Q: What does DFT (r2SCAN) give for tetragonal ZnSe in P42/mnm (-0.75% (100) biaxial strain)?
A: The volume is 23.8 Å³/atom.
When unstrained ZnSe (F-43m) is measured, the volume is 22.55 Å³/atom (diffraction).

Task: estimate the DFT (r2SCAN) result for Au6CdSb in Pmm2 (remark: without LO-TO splitting).
Answer: highest zone-center phonon 142 cm-1

Q: What does hybrid DFT (HSE06) give for trigonal Ca6SbP5 in P31m?
A: The computed smallest direct gap is 1.660 eV.

Task: estimate the DFT-LDA result for tetragonal V2PdAu in P4/mmm.
Answer: elastic constant C13 173.3 GPa, elastic constant C33 330.2 GPa, elastic constant C44 135.5 GPa, Poisson's ratio (Hill average) 0.311, longitudinal speed of sound in a polycrystal 5.485 km/s and transverse speed of sound in a polycrystal 2.871 km/s

Q: What does optB88-vdW give for L12 TiPd3 in Pm-3m (+1.2% (111) biaxial strain) (remark: doubtful: the average over energy may be far from the value at the Fermi level itself, and can even change the other way)?
A: The density of states within about 0.2 eV of the Fermi level is 0.649 states/eV per atom and the mean Fermi velocity is 2.020 10⁵ m/s.

Task: estimate the DFT (PBEsol) result for cubic LiBaCoH6 in F-43m (remark: doubtful: the cell is unstable against strain in DFT).
Answer: elastic constant C11 69.71 GPa, elastic constant C12 23.39 GPa and elastic constant C44 -154.1 GPa

Q: What does MN15-L give for tetragonal In3P2As in I-4m2?
A: The electron effective mass is 0.06 m_e.

Task: estimate the r2SCAN+D3(BJ) result for C4H16Cl6N2Pt in Immm (-1.6% uniaxial strain along [100]).
Answer: volume 13.1 Å³/atom

Task: estimate the DFT (r2SCAN) result for monoclinic ordered Ga0.5Al0.5N in Cm.
Answer: lattice constant a 11.55 Å, lattice constant b 3.147 Å, lattice constant c 5.445 Å, density 4.746 g/cm³, mean distance to the nearest neighbour 1.902 Å and β of the conventional cell 118.1 °

Task: estimate the DFT-LDA result for monoclinic Ca2CoO3 in C2/m (remark: not the ground state).
Answer: computed band gap 0.00 eV

Task: estimate the DFT (r2SCAN) result for tetragonal Sr2Cu2ZnO2S2 in I4/mmm.
Answer: formation energy -1.67 eV/atom

Q: What does TASK give for orthorhombic C26H18N4Ni in Cmc21 (pressure: 2 GPa)?
A: The computed band gap is 1.60 eV.

Task: estimate the DFT (r2SCAN) result for Ti4Mo3 in Cm (+1% biaxial strain in the (010) plane).
Answer: volume 16.4 Å³/atom

Q: What does PET-OMAD-S (machine-learned potential) give for ZnGaSnAs3 in Imm2?
A: The shear modulus (Hill average) is 30.22 GPa, the Young's modulus (Hill average) is 77.36 GPa, the Poisson's ratio (Hill average) is 0.280, the longitudinal speed of sound in a polycrystal is 4.260 km/s, the transverse speed of sound in a polycrystal is 2.355 km/s and the elastic Debye temperature is 269.7 K.

Q: What does LDA (VWN) give for cubic Hf4BC3 in Pm-3m (+2.4% strain along the [111] axis, no transverse cell relaxation)?
A: The density of states within about 0.2 eV of the Fermi level is 0.273 states/eV per atom.

Q: What does DFT (r2SCAN) give for tetragonal BaPbTa2O6 in P4/mmm (+1% (001) biaxial strain)?
A: The computed band gap is 0.00 eV.